Computed values

## ZnYCsSe₃ (Cmcm)
vdW-DF-cx results
heat of formation: -1.46 eV per atom

## laurite (ruthenium(IV) sulfide)
rVV10 results
average volume per atom: 15.6 A^3/atom
measured: volume 14.72 Å³/atom (diffraction)

## AlRe₂ (I4/mmm)
r²SCAN+rVV10 results
cell length a: 2.978 Å
unit-cell parameter c: 9.541 Å
measured: a = 2.98, c = 9.58 Å (powder)

## RbBi2 (Fd-3m)
revPBE+D3 results
compressional wave velocity v_p: 2.45 km s⁻¹
transverse sound speed c_T: 1.20 km s⁻¹
Debye temperature: 122 K
measured: Debye temperature 127 K (single crystal, calorimetric, low-temperature specific heat)

## delafossite palladium cobalt oxide
LAK results
C33: 519 GPa
C44: 54.1 GPa
C66: 103 GPa

## ZnSm₂BaO₅ (Pnma)
HSE results
high-frequency dielectric constant: 4.07

## GdScS3 (Pnma)
LAK results
average volume per atom: 22.2 A^3/atom
measured: volume 21.24 Å³/atom (diffraction)

## La3CuGeSe7 (P63)
GGA-PBE results
heat of formation: -1.42 eV per atom

## In₂Li₂GeS₆ (Cc)
optB86b-vdW results
calculated energy band gap: 1.91 eV
measured: band gap 3.45 eV

## Ga₃Pr₃Ge₂O₁₀S₃ (P6̄2c)
revPBE+D3 results
average volume per atom: 15.6 A^3/atom

## wurtzite zinc monoxide
B3LYP results
cell length a: 3.275 Å
unit-cell parameter c: 5.280 Å
measured: a = 3.25, c = 5.206 Å

## trieuropium tetrasulfide (Eu₃S₄) (I4̄3d)
B3LYP results
average volume per atom: 24.9 A^3/atom
measured: volume 22.14 Å³/atom (diffraction)

## MnB4 (P21/c)
vdW-DF2 results
average volume per atom: 7.5 A^3/atom
measured: MnB4 (C2/m): volume 7.33 Å³/atom (diffraction)

## zirconium chloride (ZrCl₄) (P2/c)
rVV10 results
average volume per atom: 27.2 A^3/atom
measured: volume 27.82 Å³/atom (diffraction)

## europium iron garnet (EuIG)
revPBE results
Eu spin magnetic moment m_s: 6.18 Bohr magnetons
Fe spin magnetic moment m_s: 3.56 Bohr magnetons

## MnP-type cobalt monophosphide
optB86b-vdW results
incompressibility: 201 GPa

## bismuthinite (bismuth trisulfide) (Pnma), structure relaxed with r2SCAN+rVV10
HLE17 results
calculated minimum direct band gap: 1.95 eV
measured: Bi2S3 (Pnma): smallest direct gap 1.7 eV (electrodeposited film)

## zinc blende aluminum monophosphide
GGA-PBEsol results
heat of formation: -0.57 eV per atom
measured: formation enthalpy -39.3 kcal/mol (298 K)

## Ni₁₃Nd₃B₂ (P6/mmm)
r²SCAN+D4 results
heat of formation: -0.34 eV per atom

## strontianite (SrCO3) (Pnma)
r²SCAN results
modulus of elasticity in shear (isotropic): 33.1 GPa
polycrystalline Young's modulus E: 84.9 GPa
isotropic Poisson ratio ν: 0.283
C11: 77.2 GPa
C12: 34.6 GPa
C13: 45.2 GPa
measured: shear modulus 32 GPa (strontianite (aragonite type), single crystal, 298 K, aggregate from single-crystal stiffnesses, Brillouin spectroscopy)

## PbCu2O2 (C2/c)
r²SCAN0 results
calculated minimum direct band gap: 2.80 eV
measured: band gap 1.7 eV (powder, optical measurement)

## spinel cadmium iron oxide
PBE0 results
cell length a: 8.710 Å
measured: a = 8.69 Å (cF56)

## Ru₂CeSi₂ (I4/mmm)
r²SCANh results
average volume per atom: 17.4 A^3/atom
measured: volume 17.15 Å³/atom (diffraction)

## PbTaSe2 (P-6m2)
vdW-DF3-opt2 results
cell length a: 3.451 Å
unit-cell parameter c: 9.414 Å
measured: a = 3.45, c = 9.35 Å (alpha phase, hexagonal, X-ray diffraction)

## InKSe₂ (C2/c)
r²SCAN0 results
heat of formation: -1.19 eV per atom

## Ta3N5 (Cmcm), on the r2SCAN structure
G₀W₀@r²SCAN results
calculated energy band gap: 2.19 eV

## orthorhombic perovskite strontium metaplumbate, structure from r2SCAN relaxation
QSGW results
calculated energy band gap: 2.28 eV
measured: band gap 1.76 eV (optical)

## CrB-type niobium monoboride
rVV10 results
compressional wave velocity v_p: 8.41 km s⁻¹
transverse sound speed c_T: 5.18 km s⁻¹
Debye temperature: 749 K
measured: Debye temperature 566 K (calorimetric, traces of Nb3B2, low-temperature specific heat)

## CsCl-type CuY
SCAN results
cell length a: 3.452 Å
measured: a = 3.476 Å (CsCl type, 298 K)

## strontium magnesium tetrafluoride (SrMgF₄) (P2₁)
r²SCANh results
cell length a: 7.448 Å
unit-cell parameter b: 16.846 Å
unit-cell parameter c: 7.787 Å
∠(a, c): 105.02 °

## CsLu7S11 (Cmce)
r²SCAN0 results
cell length a: 15.323 Å
unit-cell parameter b: 13.390 Å
unit-cell parameter c: 18.822 Å
measured: a = 15.228, b = 13.357, c = 18.777 Å (293 K, diffraction, on the paper's own axes)

## CdSmCsSe₃ (Cmcm)
LDA results
heat of formation: -1.37 eV per atom